Simulation summary

hexagonal S1 Sc1 (P6$_{3}$/mmc) | anisotropic Eliashberg theory in PBEsol | critical temperature within the anisotropic Migdal–Eliashberg formalism 0.2 K; vs observed: S1 Sc1 (Fm-3m): superconducting temperature = 4.8 K (by specific heat, on a polycrystal)
cubic Nb3 Sb1 (Pm-3n) | anisotropic Eliashberg theory in PBEsol | critical temperature within the anisotropic Migdal–Eliashberg formalism 0.0 K; vs observed: superconducting temperature = 0.2 K (A15)
YbPtSn (P-62m) | anisotropic Eliashberg theory in PBEsol | critical temperature within the anisotropic Migdal–Eliashberg formalism 0.0 K
tetragonal Ag1 Th2 (I4/mcm) | anisotropic Eliashberg theory in PBEsol | critical temperature within the anisotropic Migdal–Eliashberg formalism 3.1 K; vs observed: superconducting temperature = 2.26 K
hexagonal Al2 Ca1 La1 Si2 (P-6m2) | anisotropic Eliashberg theory in PBEsol | critical temperature within the anisotropic Migdal–Eliashberg formalism 4.5 K
tetragonal Sb1 Th1 Zr1 (I4/mmm) | anisotropic Eliashberg theory in PBEsol | critical temperature within the anisotropic Migdal–Eliashberg formalism 0.0 K
trigonal H2 P1 Zr2 (P-3m1) | anisotropic Eliashberg theory in PBEsol | critical temperature within the anisotropic Migdal–Eliashberg formalism 0.3 K
SrAlSi (P-6m2) | anisotropic Eliashberg theory in PBEsol | critical temperature within the anisotropic Migdal–Eliashberg formalism 4.8 K; vs observed: SrAlSi (phase not stated): superconducting temperature = 5.1 K
Sc2Zr2MoTc7 (R3m) | anisotropic Eliashberg theory in PBEsol | critical temperature within the anisotropic Migdal–Eliashberg formalism 13.2 K
orthorhombic Al1 Ti1 Zn1 (Cmmm) | anisotropic Eliashberg theory in PBEsol | critical temperature within the anisotropic Migdal–Eliashberg formalism 0.0 K
hexagonal Na2 Ra1 (P6$_{3}$/mmc) | anisotropic Eliashberg theory in PBEsol | critical temperature within the anisotropic Migdal–Eliashberg formalism 0.0 K
SrPt3Be2 (P6/mmm) | anisotropic Eliashberg theory in PBEsol | critical temperature within the anisotropic Migdal–Eliashberg formalism 0.0 K
BaMo2P2 (Immm) | anisotropic Eliashberg theory in PBEsol | critical temperature within the anisotropic Migdal–Eliashberg formalism 0.0 K
monoclinic Cs1 Pb1 Pt1 (P2$_{1}$/m) | anisotropic Eliashberg theory in PBEsol | critical temperature within the anisotropic Migdal–Eliashberg formalism 0.4 K
B2 MgAu (Pm-3m) | anisotropic Eliashberg theory in PBEsol | critical temperature within the anisotropic Migdal–Eliashberg formalism 0.1 K
Sc3CuAl3Ge2 (P-62m) | anisotropic Eliashberg theory in PBEsol | critical temperature within the anisotropic Migdal–Eliashberg formalism 0.2 K